Compound & Space group & Theory & Calculated electronic band gap [eV] & measured \\
\hline
Cs3Sr2NpO6 & C2/m & HSE06 & 3.0 & - \\
monoclinic GeP & - & GW (G0W0 from r²SCAN) & 1.2 & band gap = 0.9 eV \\
MgScMoO4 & Imma & HSE06 & 3.1 & - \\
Ba4Sr4Ca3 intermetallic & C2/m & r2SCAN & 0.0 & - \\
Ti2I3Br & Pmn21 & HSE06 & 2.5 & - \\
YbAcON & Pca21 & HSE06 & 0.8 & - \\
NaTl2InF6 (sodium thallium indium fluoride) & Fm-3m & HSE06 & 5.5 & - \\
NaLa2CuS4 (sodium lanthanum copper sulfide) & Cmcm & HSE06 & 2.0 & - \\
KCdPO4 & Cmcm & HSE06 & 4.4 & - \\
MnInPuCl6 (manganese indium plutonium chloride) & P-31c & r²SCAN+U+rVV10 & 1.1 & - \\
RbPbCrF6 (rubidium lead chromium fluoride) & P3 & HSE06 & 5.5 & - \\
CsTi5Te8 (cesium titanium telluride) & C2/m & r²SCAN+rVV10 & 0.0 & - \\
CsLiO & Cmce & HSE06 & 3.8 & - \\
Rb3NaNp2Se6 (rubidium sodium neptunium selenide) & C2/m & HSE06 & 2.5 & - \\
CePS & Pnma & HSE06 & 0.8 & - \\
PbSiF6 & R-3m & HSE06 & 7.7 & - \\